Q: What does DFT-r2SCAN give for L21 SnVNi2?
A: The local spin moment on V is 1.59 μB.

Task: estimate the vdW-DF2 result for V4KO10 [#63].
Answer: local spin moment on V 0.22 μB

Task: estimate the RPBE result for V2NaO5 [#59].
Answer: local spin moment on V 0.33 μB

Task: estimate the PBE+D3 result for Rh2VSn [I4/mmm].
Answer: local spin moment on V 1.06 μB

Task: estimate the BEEF-vdW result for VMoO5 [P4/n].
Answer: local spin moment on V 0.57 μB
In experiments on it, the ordered moment is 0.41 μB (for V, 2 K, neutron powder diffraction).

Q: What does revPBE+D3 give for V5Ge3 [#140]?
A: The local spin moment on V is 0.00 μB.

Task: estimate the vdW-DF2 result for MoPt2-type Pt2V [#71].
Answer: local spin moment on V 0.00 μB

Task: estimate the vdW-DF3-opt2 result for D022 VAl3 [I4/mmm].
Answer: local spin moment on V 0.00 μB

Q: What does vdW-DF3-opt2 give for body-centered cubic V?
A: The local spin moment on V is 0.00 μB.

Task: estimate the BEEF-vdW result for VRu2Si [#225].
Answer: local spin moment on V 0.86 μB

Q: What does HSEsol give for GaV4S8 [F-43m]?
A: The local spin moment on V is 1.59 μB.
When GaV4S8 (rhombohedral lacunar spinel, R3m) is measured, the ordered moment is 0.22 μB (for V, 1.5 K, powder neutron diffraction).

Q: What does DFT-HSE06 give for NaV2O4 [C2/c]?
A: The local spin moment on V is 1.15 μB.

Task: estimate the r2SCAN+D3 result for V6BaO11 [#194].
Answer: local spin moment on V 1.36 μB

Task: estimate the vdW-DF3-opt2 result for Magnéli phase V5O9.
Answer: local spin moment on V 1.20 μB

Q: What does BLYP give for Pb2V3O18Se5 [#62] (remark: it relaxed far from the starting structure)?
A: The local spin moment on V is 0.67 μB.

Task: estimate the AM05 result for 1T-VSe2 [#164] (remark: it relaxed far from the starting structure).
Answer: local spin moment on V 0.34 μB

Task: estimate the revPBE+D3 result for Cr3Si-type V3Ge.
Answer: local spin moment on V 0.00 μB

Q: What does BEEF-vdW give for cubic VN?
A: The local spin moment on V is 0.57 μB.

Task: estimate the PBE+D3 result for 1T-VCl2.
Answer: local spin moment on V 2.25 μB

Task: estimate the DFT-PBEsol result for A15 SnV3 [#223].
Answer: local spin moment on V 0.00 μB

Task: estimate the PBE+D3 result for C15 ZrV2 [Fd-3m].
Answer: local spin moment on V 0.00 μB

Q: What does LAK give for VNaSi2O6 pyroxene?
A: The local spin moment on V is 1.52 μB.

Task: estimate the optB88-vdW result for D022 Pt3V [#139].
Answer: local spin moment on V 0.91 μB and local spin moment on Pt 0.05 μB
Experimentally, Pt3V (phase not stated) has an ordered moment of 1 μB (for V, 1.7 K, atomically ordered).

Q: What does r2SCANh give for V6O13 [#12]?
A: The local spin moment on V is 0.79 μB and the local spin moment on O is 0.20 μB.